Crystal, Space group, System, Method, Cell volume per atom [Å³/atom], lab value
VHfSi2, #47, -, DFT-LDA, 14, -
B2 NiTi, -, -, r2SCAN meta-GGA, 13, NiTi (P21/m): volume = 13.73 Å³/atom (diffraction)
TiGeO4, #115, -, DFT-LDA, 9, -
rock-salt sodium fluoride, -, -, GGA-PBEsol, 13, "volume = 12.44 Å³/atom (303 K, diffraction)"
TiPbCSn, #156, under 4 GPa, DFT-LDA, 19, -
indium, #139, -, SCAN, 26, volume = 26.02 Å³/atom (diffraction)
NbWAl10, #149, -0.75% (0001) biaxial strain, MACE-MPA-0 (machine-learned potential), 15, -
GaSc5N6, Amm2, -1.5% biaxial strain in the (001) plane, GGA-PBEsol, 13, -
SnHfSiO6, P2221, P2221 order with 0% unlike pairs, MACE-MPA-0 (machine-learned potential), 20, -
diamond-cubic germanium, #227, under 2.5 GPa, GFN1-xTB (tight binding), 24, "Ge (Fd-3m) at ambient pressure: volume = 22.63 Å³/atom (298 K, diffraction)"
ordered Sn0.125Ge0.125Si0.75, #160, -, GGA-PBE, 23, -
WNbS2Se2, #156, -, rev-vdW-DF2, 20, -
ordered Hf0.25Zr0.75O2, #6, -, MACE-MPA-0+D3(BJ) (machine-learned potential), 12, -
TaVO5, #6, under 10 GPa, GGA-PBE, 12, TaVO5 (Pnma) at ambient pressure: volume = 16.19 Å³/atom (diffraction)
Ge2SiN4, Pm, -, PET-OMat-S (machine-learned potential), 12, -
FePtMn6, #63, -, PET-OMat-S (machine-learned potential), 12, -